Computed values

In the lab, unstrained Bi2Se2Te (rhombohedral tetradymite-type, R-3m) shows a highest zone-centre phonon of 159 cm⁻¹ (300 K, polarised micro-Raman). With rVV10, we obtain for skippenite (Bi2Se2Te) in R-3m (+2.4% shear strain between [1-100] and [11-20]) (remark: without LO-TO splitting) a highest-frequency Γ mode without LO–TO splitting of 158 1/cm. Calculations on Cd2 Ni2 Pd1 Zn1 in I4mm with PBEsol yield a longitudinal wave speed cL in a polycrystal of 4.490 km/s, a polycrystalline shear wave velocity of 2.056 km/s and a θD from the mean sound velocity of 285.1 K. With r²SCAN, we obtain for Cd4 Mg2 Te7 Zn1 in R3m a conduction-band effective mass of 0.14 m_e. With HSE06, we obtain for Mo1 S4 Te1 in P2/m (remark: doubtful) a calculated electronic band gap of 0.3 eV. With PBEsol, we obtain for Al4 Cu1 Ti1 in P3m1 a volume per atom of 15 Å^3/atom. With HSE06, we obtain for Cd3ZnTe4 in Pmm2 a theoretical density of 5.631 g/cc, an average nearest-neighbor distance ⟨dNN⟩ of 2.754 angstrom, a unit cell dimension a of 4.556 angstrom, a cell length b of 9.134 angstrom, a c of 6.470 angstrom and an avg. distance from Te to its 4 NNs of 2.798 angstrom. Calculations on Cd1 Ga1 Sb1 Se1 in R3m (-2% biaxial strain in the (0001) plane) with HSE06 yield a calculated Eg^dir of 0.856 eV, an energy relative to the unstrained structure of 8.498 meV atom⁻¹ and an average in-plane normal stress (+ tensile, − compressive) of -2.266 GPa. Calculations on Ga1 Ir2 Ti1 in Fm-3m with MS0 yield a volume per atom of 14 Å^3/atom.